Computed values

When ScInN2 (R3m) (+0.75% uniaxial strain along [0001]) is calculated with DFT (PBEsol) (remark: without LO-TO splitting), the highest zone-center phonon frequency is 583 cm⁻¹.
When tetragonal Sc2RuNi (P4/mmm) is calculated with HSE06 hybrid DFT (remark: without LO-TO splitting), the highest zone-center phonon frequency is 321 cm⁻¹.
We ran r2SCAN meta-GGA on tetragonal Cs2K2OIBr (I4mm) (remark: without LO-TO splitting) and found that its highest zone-center phonon frequency is 261 cm⁻¹.
We ran PET-OMat-S+D3(BJ) (machine-learned potential) on 4H-SnS2 (shear strain of +1.5% between the [1-100] and [11-20] directions) (remark: without LO-TO splitting) and found that its highest zone-center phonon frequency is 358 cm⁻¹. Experimentally, unstrained SnS2 (P-3m1) has a highest zone-centre phonon of 339 cm⁻¹ (single crystal, room-temperature far-infrared reflectivity).
When tetragonal Li2CdI4 (P-42m) is calculated with DFT-LDA (remark: without LO-TO splitting), the highest zone-center phonon frequency is 334 cm⁻¹.
We ran r2SCAN meta-GGA on trigonal AlB7N8 (P3m1) (+0.5% (0001) biaxial strain) (remark: without LO-TO splitting) and found that its highest zone-center phonon frequency is 1276 cm⁻¹.
We ran BEEF-vdW on rhombohedral ordered Sc0.6In0.4N (R-3m) (remark: without LO-TO splitting) and found that its highest zone-center phonon frequency is 607 cm⁻¹.
We ran GAM on tetragonal Y3Zn2Ga (P4/mmm) (remark: without LO-TO splitting) and found that its highest zone-center phonon frequency is 178 cm⁻¹.
When tetragonal LaOBr (P4/nmm) is calculated with PBEsol+U (remark: without LO-TO splitting), the highest zone-center phonon frequency is 445 cm⁻¹.
When rhombohedral SrMgPdZn (R3m) is calculated with HSE06 hybrid DFT (remark: without LO-TO splitting), the highest zone-center phonon frequency is 285 cm⁻¹.
We ran DFT (PBEsol) on MoAs2 (Fd-3m) (remark: without LO-TO splitting) and found that its highest zone-center phonon frequency is 337 cm⁻¹.
We ran DFT (PBEsol) on Ni3InSn2 (P6/mmm) (-3% biaxial strain in the (0001) plane) (remark: without LO-TO splitting) and found that its highest zone-center phonon frequency is 289 cm⁻¹.
When trigonal Ti2ZrS4Se2 (P3m1) (+0.5% (0001) biaxial strain) is calculated with rVV10 (remark: without LO-TO splitting), the highest zone-center phonon frequency is 336 cm⁻¹.
When rhombohedral Sb2S2Se (R-3m) (under an applied pressure of 1.5 GPa) is calculated with rVV10 (remark: without LO-TO splitting), the highest zone-center phonon frequency is 266 cm⁻¹.
When rhombohedral ordered Cd0.75Hg0.25S0.5Se0.5 (R3m) (+3% (10-10) biaxial strain) is calculated with PET-MAD-S 1.6 (machine-learned potential) (remark: without LO-TO splitting), the highest zone-center phonon frequency is 270 cm⁻¹.
When tetragonal AgCuZnSiSe4 (I-4) (+1% (100) biaxial strain) is calculated with HSE12 (remark: without LO-TO splitting), the highest zone-center phonon frequency is 422 cm⁻¹.